Simulation summary

formula  space group  case  experiment  theory  remark  result
Na2PtC2 (sodium platinum carbide)  P-3m1, No. 164  -  -  DFT (LDA)  doubtful: the gap is so narrow that the bands may be crossed or inverted  theoretical lowest direct band-gap energy E_dir 0.225 eV
B2Al4NAs5  P3m1, No. 156  -  -  DFT-PBE  doubtful: it includes the strain energy of another functional's geometry  E_form 0.13 eV atom⁻¹
ordered Cd0.5Zn0.5O  R-3m, No. 166  -  -  DFT-PBEsol  -  E_form -1.18 eV atom⁻¹
SnGeSi2O8  P1, No. 1  +1.5% uniaxial strain along [001]  -  HSE06@PBE  -  theoretical lowest direct band-gap energy E_dir 5.351 eV
SiC  P-6m2, No. 187  -  SiC (P63mc): density = 3.217 g/cm³ (green abrasive grain, 99.5% SiC)  DFT-PBEsol  -  crystal density 3.712 g cm⁻³; average nearest-neighbor distance 2.082 Å; a 2.847 Å; unit cell dimension c 2.556 Å; minimum Si–neighbor distance d_min 2.082 Å
Mn3Co20P6 (manganese cobalt phosphide)  Fm-3m, No. 225  -  -  DFT-PBE  -  a 10.97 Å
AlInO3 (aluminum indium oxide)  R-3c, No. 167  on the lattice of ScInO3  -  SCAN  -  theoretical lowest direct band-gap energy E_dir 1.629 eV
CsCl-type CoSi  Pm-3m, No. 221  -  CoSi (phase not stated): Debye temperature = 625 K (from elastic constants, calculated from measured elastic constants)  DFT-r2SCAN  -  Debye temperature (elastic) 539.8 K
TaMoSe2Te2  P3m1  -  -  TPSS  -  D(E) averaged from about 0.2 eV below to about 0.2 eV above E_F 0.517 states/eV per atom
zinc-blende SiGe  F-43m  -  -  GFN1-xTB (tight binding)  -  bulk elastic modulus 76 GPa
rhombohedral Sb  R-3m  +2% biaxial strain in the (0001) plane  unstrained Sb (R-3m): volume = 29.99 Å³/atom (78 K, diffraction)  CHGNet 0.3.0 (machine-learned potential)  -  volume per atom 30.7 A^3/atom
corundum-type Ga2O3  -  +2% uniaxial strain along [0001]  -  DFT-r2SCAN  -  average strain perpendicular to the loading direction -0.452 %
ZnHfSi2O7  C2, No. 5  -  -  DFT-PBEsol  -  lowest optical phonon frequency at Γ (imaginary shown as negative) 27.18 cm-1
YAgOTe  R3m, No. 160  -  -  DFT-PBEsol  -  E_form -1.43 eV atom⁻¹
HfMo2Si2  I4/mmm  -  -  DFT-PBE  -  crystal density 8.623 g cm⁻³; average nearest-neighbor distance 2.508 Å; a 3.858 Å; unit cell dimension c 11.04 Å; average Mo-site bond length (4 nearest neighbors) 2.522 Å
Sr2HfZrO6 (strontium hafnium zirconium oxide)  Pmna, No. 53  -  -  HSE06@PBE  -  theoretical band gap 5.64 eV
Ru5NiGe3Si3  Imm2, No. 44  +2.4% uniaxial strain along [010]  -  DFT-PBEsol  -  D(E) averaged from about 0.4 eV below to about 0.4 eV above E_F 0.420 states/eV per atom; elastic strain energy 4.299 meV per atom; uniaxial stress (+ tensile, − compressive) 4.389 GPa
ordered In0.75Ga0.25P  Pmm2, No. 25  +3% biaxial strain in the (001) plane  -  PET-MAD-S 1.6 (machine-learned potential)  -  elastic strain energy 11.98 meV per atom; mean biaxial stress (tension positive) 2.592 GPa
PbBr2 (lead bromide)  P42/mnm, No. 136  +0.5% biaxial strain in the (001) plane  -  DFT-PBE  -  m_e* 0.31 m_0
Mn2PbSn2O8  C2  -  -  DFT-r2SCAN  -  magnetic moment 0.31 μ_B/atom
rutile TeO2  -  -  -  DFT-PBEsol  -  lowest optical phonon frequency at Γ (imaginary shown as negative) -259.8 cm-1
Ga3N2As  I-4m2, No. 119  -  -  AM05  -  volume per atom 14.5 A^3/atom
Sc3Y2AlN6 (scandium yttrium aluminum nitride)  P3m1, No. 156  -  -  DFT-PBE  -  crystal density 4.042 g cm⁻³; average nearest-neighbor distance 2.112 Å; a 3.778 Å; unit cell dimension c 14.08 Å; average Y-site bond length (4 nearest neighbors) 2.241 Å
ordered ZnS0.5Te0.5  R3m, No. 160  -  -  DFT-PBE  -  elastic constant C33 105.1 GPa; elastic constant C44 22.35 GPa; polycrystalline Poisson's ratio ν (Hill average) 0.289; v_L (polycrystal) 4.223 km s⁻¹; speed of sound (shear waves, polycrystal) 2.301 km s⁻¹; Debye temperature (elastic) 262.3 K
ordered Ga0.5Al0.5N  R3m, No. 160  R3m order with 25% unlike pairs  -  r2SCAN+rVV10  doubtful: it includes the strain energy of another functional's geometry  E_form -1.18 eV atom⁻¹
In2GaAlN4 (indium gallium aluminum nitride)  I-4, No. 82  +3% biaxial strain in the (001) plane  -  DFT-PBEsol  -  elastic strain energy 12.60 meV per atom; mean biaxial stress (tension positive) 5.083 GPa
SnCdS2 (tin cadmium sulfide)  P-6m2, No. 187  -  -  DFT (LDA)  doubtful: the gap is so narrow that the bands may be inverted  reciprocal of the direction-averaged inverse hole effective mass 0.830 m_0
GaInBN3  P3m1, No. 156  -  -  optB88-vdW  doubtful: it includes the strain energy of another functional's geometry  E_form -0.30 eV atom⁻¹
Sn3SeTe2  P-3m1, No. 164  -2.25% biaxial strain in the (0001) plane, other dimensions held  -  PET-OMAD-S (machine-learned potential)  -  elastic strain energy 9.619 meV per atom; mean biaxial stress (tension positive) -2.436 GPa
ordered SnS0.5Se0.5  Amm2, No. 38  -  -  rev-vdW-DF2  -  theoretical lowest direct band-gap energy E_dir 0.718 eV
cubic SrTiO3  Pm-3m, No. 221  +1.6% biaxial strain in the (001) plane  unstrained SrTiO3 (cubic perovskite, Pm-3m): band gap = 3.2 eV  PBE0  -  theoretical band gap 3.99 eV
tetragonal perovskite SrTaNO2  -  +4.5% biaxial strain in the (100) plane, other dimensions held  unstrained SrTaNO2 (tetragonal perovskite, I4/mcm): band gap = 2.1 eV (powder, diffuse reflectance)  DFT-r2SCAN  -  theoretical lowest direct band-gap energy E_dir 1.213 eV